Within GLLB-SC, PbSe2 (lead diselenide) (Pa-3) ((111) in-plane biaxial strain of -1.2%) is found to have a calculated E_gap of 1.00 eV.

Within GW (G0W0 from r2SCAN), TlRb2PO4 (Imm2) is found to have a calculated E_gap of 5.80 eV.

AlAs (aluminum arsenide) (P = 1.5 GPa) was studied in PBE0@PBE, where its calculated E_gap equals 2.70 eV. In the lab, AlAs (zincblende, F-43m) at ambient pressure shows a band gap of 2.15 eV (298 K).

AuInS4 (C2/m) was studied in HSEsol+SOC, where its calculated E_gap equals 0.00 eV.

Within r2SCAN50, YScSe3 (P21/m) is found to have a calculated E_gap of 4.31 eV.

Within HISS, Ta2Si (P-3m1) is found to have a calculated E_gap of 0.00 eV. In the lab, Ta2Si (I4/mcm) shows a band gap of 0 eV (metallic, no gap).

Within DD-PBE0+SOC, TlF (thallium(I) fluoride) (P4/nmm) (P = 2 GPa) is found to have a calculated E_gap of 3.62 eV.

Within HSE06, Ni6VTa (Cmmm) ([100] axis strained uniaxially by +3%) is found to have a calculated E_gap of 0.00 eV.

Within LDA, SnHgCu2Te4 (I-42m) (sheared by +2.25% between the [110] and [001] axes) is found to have a calculated E_gap of 0.00 eV.

enargite (Cu3AsS4) ((100) in-plane biaxial strain of -0.5%) was studied in HSE06 (remark: doubtful: the result may owe much to the strain of another method's geometry), where its calculated E_gap equals 0.99 eV. In experiments on unstrained Cu3AsS4 (Pmn21), the band gap is 1.24 eV.

MgZn5S3Se3 (P3m1) (-1.2% biaxial strain in the (0001) plane) was studied in r²SCAN, where its calculated E_gap equals 2.24 eV.

Within HSE06, GeO2 (germania) (Ima2) is found to have a calculated E_gap of 5.65 eV. In the lab, GeO2 (rutile, P42/mnm) shows a band gap of 4.6 eV.